Simulation summary

Compound & Space group & Case & Method & Result & experiment \\
\hline
Y4Ag3Zn & P4/mmm & -1% biaxial strain in the (001) plane & PBEsol & density of states within about 0.2 eV of the Fermi energy 0.733 states/eV per atom; strain energy 1.180 meV per atom; average of the two in-plane principal stresses (tension taken as positive) -0.782 GPa & - \\
Cu2MnGeS4 & I-42m & +2% biaxial strain in the (001) plane & rVV10 & density of states within about 0.2 eV of the Fermi energy 0.119 states/eV per atom; spin polarization ratio near the Fermi energy 16.03 %; largest on-site spin moment 4.124 Bohr magnetons; strain energy 3.838 meV per atom; average of the two in-plane principal stresses (tension taken as positive) 1.589 GPa & unstrained Cu2MnGeS4 (Pmn21): ordered moment = 4.3 μB (for Mn, neutron diffraction) \\
La4PdAg3 & Pmm2 & -1.5% biaxial strain in the (001) plane & HISS+SOC & density of states within about 0.2 eV of the Fermi energy 0.722 states/eV per atom; strain energy 1.867 meV per atom; average of the two in-plane principal stresses (tension taken as positive) -0.676 GPa & - \\
monoclinic Ti$_{4}$N$_{3}$SO & Cm & -0.8% (001) biaxial strain & PBEsol & density of states within about 0.2 eV of the Fermi energy 0.382 states/eV per atom; strain energy 2.028 meV per atom; average of the two in-plane principal stresses (tension taken as positive) -3.506 GPa & - \\